PBEsol on HSE06 bands with spin–orbit coupling gives ZnSiN2 in R-3m (-1% biaxial strain in the (11-20) plane) an electron mobility at 300 K (mean over directions) of 160.2 cm²/(V s), an electron mobility at 300 K (in the strained plane, on average) of 161.1 cm²/(V s), an electron mobility at 300 K (normal to the strained plane) of 158.5 cm²/(V s), a hole mobility at 300 K (mean over directions) of 65.57 cm²/(V s), a hole mobility at 300 K (in the strained plane, on average) of 76.09 cm²/(V s) and a hole mobility at 300 K (normal to the strained plane) of 44.52 cm²/(V s).
PBEsol on HSE06 bands with spin–orbit coupling gives zinc blende AlSb (under 0.5 GPa) an electron mobility at 300 K (mean over directions) of 344.7 cm²/(V s) and a hole mobility at 300 K (mean over directions) of 475.8 cm²/(V s). In experiments on AlSb (cubic, F-43m) at ambient pressure, the electron mobility is 200 cm²/(V s) (300 K). In experiments on AlSb (zincblende, F-43m) at ambient pressure, the hole mobility is 400 cm²/(V s) (300 K).
PBEsol on HSE06 bands with spin–orbit coupling gives 2H-SiC in P63mc an electron mobility at 300 K (mean over directions) of 1572 cm²/(V s), an electron mobility at 300 K (in the basal plane) of 1294 cm²/(V s), an electron mobility at 300 K (along c) of 2128 cm²/(V s), an electron mobility at 300 K (in the strained plane, on average) of 1711 cm²/(V s), an electron mobility at 300 K (normal to the strained plane) of 1294 cm²/(V s) and a hole mobility at 300 K (mean over directions) of 133.8 cm²/(V s). When SiC (4-layer polytype, P63mc) is measured, the electron mobility is 900 cm²/(V s) (300 K, handbook's upper value for pure samples). When SiC (4H, P63mc) is measured, the electron mobility is 1000 cm²/(V s) (in the basal plane, 298 K, low doping), the electron mobility is 0.1 m²/(V s), or 1000 cm²/(V s) (along c) and the hole mobility is 120 cm²/(V s) (300 K, maximum).
PBEsol on HSE06 bands with spin–orbit coupling gives CuAu-ordered GaAlN2 in P-4m2 an electron mobility at 300 K (mean over directions) of 948.7 cm²/(V s), an electron mobility at 300 K (in the basal plane) of 1013 cm²/(V s), an electron mobility at 300 K (along c) of 821.0 cm²/(V s), a hole mobility at 300 K (mean over directions) of 63.13 cm²/(V s), a hole mobility at 300 K (in the basal plane) of 67.22 cm²/(V s) and a hole mobility at 300 K (along c) of 54.95 cm²/(V s). Experiment gives Al0.5Ga0.5N (alloy, P63mc) an electron mobility of 74 cm²/(V s) (film, 4.4e+18 carriers per cm³, n-type, Si-In co-doped) and an electron mobility of 33.6 cm²/(V s) (film, doped, 1.4e+18 carriers per cm³, 295 K, Hall mobility, van der Pauw Hall effect). Experiment gives Al0.5Ga0.5N (alloy, wurtzite, P63mc) a hole mobility of 2.7 cm²/(V s) (film, 2.2e+17 carriers per cm³, p-type, Mg-doped, on AlN/sapphire template).